Compound, Symmetry, Theory, Remark, Highest zone-center phonon [cm-1], expt.
cubic ZrNbCr4, "F-43m, No. 216", r2SCAN, without LO-TO splitting, 380, -
tetragonal Ti2Ru3PtAl2, "I-4m2, No. 119", PBEsol, without LO-TO splitting, 409, -
orthorhombic ordered Mg0.2Hg0.8Se0.2Te0.8, "Imm2, No. 44", PBEsol, without LO-TO splitting, 261, -
orthorhombic NiSi, "Pmmn, No. 59", PET-MAD-S 1.6 (machine-learned potential), without LO-TO splitting, 368, "NiSi (Pnma): highest zone-centre phonon 398 cm⁻¹ (film, Raman scattering at room temperature)"